Calculations on CuBe$_{2}$AlSe$_{4}$ [Pc] with DFT-r2SCAN yield a volume per atom of 19.3 A^3/atom.
Calculations on P$_{4}$S$_{5}$I$_{2}$ [P1] with r2SCAN+D4 yield a volume per atom of 30.4 A^3/atom.
With DFT-r2SCAN, we obtain for La$_{3}$Ag$_{4}$Sn$_{4}$ [Immm] a volume per atom of 25.4 A^3/atom.
With r2SCAN+U, we obtain for FePO4 [Pc] a volume per atom of 16.1 A^3/atom. Experiment gives FePO4 (P3121) a volume of 13.94 Å³/atom (diffraction).